{"formula": "La2AgCuSe4", "sg": "No. 28", "xc": "SevenNet-0 (machine-learned potential)", "mean atomic volume [A^3/atom]": 25.1}
{"formula": "Pb3ZrTi2O9", "sg": "No. 25", "case": "neutral Pb vacancy (VPb) (site 1 of 2), cell size N_atoms = 30", "xc": "DFT (PBE)", "calculated maximum bandgap in the neighbourhood of the Fermi energy [eV]": 1.563, "calculated highest occupied to lowest unoccupied eigenvalue gap [eV]": 0.927}
{"formula": "YSc4N5", "sg": "I4/m", "case": "(001) surface, 6.8 Å film", "xc": "DFT-LDA", "E_vac − E_CBM [eV]": 3.63}
{"formula": "B2 CoAl", "sg": "Pm-3m", "xc": "DFT-LDA", "DOS within ~0.2 eV of E_F [states/eV per atom]": 0.435, "mean carrier speed at the Fermi energy [10⁵ m/s]": 3.257}
{"formula": "pyrolusite (MnO2)", "case": "(001) slab, 7.2-Å-thick slab", "xc": "SevenNet-0 (machine-learned potential)", "remark": "not the ground state", "surface energy γ [J/m^2]": 1.64}
{"formula": "La3Al11", "sg": "C2/m", "case": "neutral La vacancy (site 2 of 2), 28-atom cell, La-rich", "xc": "SevenNet-l3i5 (machine-learned potential)", "formation energy [eV]": 3.06}
{"formula": "Si3GeO8", "sg": "No. 5", "case": "neutral O vacancy (VO) (site 2 of 4), 24-atom simulation cell, with respect to the elemental phases", "xc": "LAK", "remark": "doubtful: it includes the strain energy of another functional's geometry", "formation energy [eV]": 5.49}
{"formula": "HfGeO4", "sg": "No. 65", "case": "(100) slab, 9.7-Å-thick slab", "xc": "DFT-LDA", "E_vac − E_CBM [eV]": 7.25}
{"formula": "tetragonal YOCl", "sg": "No. 129", "case": "(100) slab, 9.8-Å-thick slab", "xc": "revPBE", "ionisation energy [eV]": 5.83}
{"formula": "Ga5AlSb2As4", "sg": "No. 1", "xc": "r2SCAN meta-GGA", "ΔH_f [eV/atom]": -0.38}
{"formula": "wurtzite CdSe", "sg": "No. 186", "xc": "bond-order (force field)", "mean atomic volume [A^3/atom]": 27.6, "expt.": "volume = 28.05 Å³/atom (diffraction)"}
{"formula": "W3MoSe3Te5", "sg": "No. 6", "case": "P at the Se position (PSe) (site 1 of 3), 1/6 substitution", "xc": "PBE+D3(BJ)", "substitution energy [eV]": 0.79}
{"formula": "GeSi2N4", "sg": "No. 9", "case": "neutral N on the Ge site (NGe), cell size N_atoms = 28", "xc": "HSE06@PBE", "calculated highest occupied to lowest unoccupied eigenvalue gap [eV]": 1.259, "net spin magnetic moment per cell [Bohr magnetons]": 1, "largest on-site spin moment [Bohr magnetons]": 0.144}
{"formula": "NbSnS2Se2", "sg": "No. 8", "case": "nanosheet, 1-layer", "xc": "r2SCAN+rVV10", "DOS within ~0.2 eV of E_F [states/eV per atom]": 0.419}
{"formula": "rock salt BaS", "sg": "No. 225", "xc": "WC", "hole eff. mass (directional harmonic avg.) [m_0]": 0.550}
{"formula": "Al2CS", "sg": "No. 160", "case": "(11-20) slab, 6.9-Å-thick slab", "xc": "DFT (PBE)", "ionisation energy [eV]": 4.84}
{"formula": "ZnSe", "case": "(110)-oriented slab, about 12 Å thick, with tellurium in place of the outermost selenium", "xc": "PBE+D3", "E_vac − E_CBM [eV]": 3.52}
{"formula": "AlBN2", "case": "nanosheet", "xc": "DFT (PBEsol)", "ionisation energy [eV]": 5.32}
{"formula": "ZnScAlO4", "sg": "Imma", "xc": "r2SCAN+rVV10", "mean atomic volume [A^3/atom]": 10.6}
{"formula": "TiAg", "sg": "No. 129", "case": "(100) slab, 5.7-Å-thick slab", "xc": "optB86b-vdW", "remark": "doubtful: it includes the strain energy of another functional's geometry", "surface energy γ [J/m^2]": 1.88}
{"formula": "ScInGa2O6", "sg": "No. 164", "case": "neutral O vacancy (VO) (next to 1 Ga and 3 In), cell size N_atoms = 30", "xc": "DFT (PBEsol)", "average nearest-neighbor outward relaxation at the defect site [angstrom]": -0.038, "maximum displacement of a host atom from its unrelaxed position [angstrom]": 0.188}
{"formula": "In4PAs2Sb", "sg": "No. 160", "case": "neutral P on the Sb site (PSb), 32-atom simulation cell, with respect to the elemental phases", "xc": "PBE+D3(BJ)", "remark": "doubtful: it includes the strain energy of another functional's geometry", "formation energy [eV]": -0.45}
{"formula": "ZrPCl", "sg": "No. 156", "xc": "PBE+D3(BJ)", "lattice parameter a [angstrom]": 3.662, "c-axis lattice parameter [angstrom]": 5.921, "crystallographic density D_x [g/cm³]": 3.807, "average nearest-neighbor distance [angstrom]": 2.575, "mean interlayer distance [angstrom]": 5.921}
{"formula": "CaCl2", "sg": "No. 166", "case": "Se at the Cl position (SeCl), 1/32 substitution", "xc": "PBE+D3(BJ)", "remark": "doubtful: the run may have ended in a false, metastable or unconverged electronic or spin state", "calculated maximum bandgap in the neighbourhood of the Fermi energy [eV]": 4.159, "calculated highest occupied to lowest unoccupied eigenvalue gap [eV]": 0.000, "expt.": "undoped CaCl2 (Pnnm): band gap = 10.5 eV (single crystal, XPS and quantum yield)"}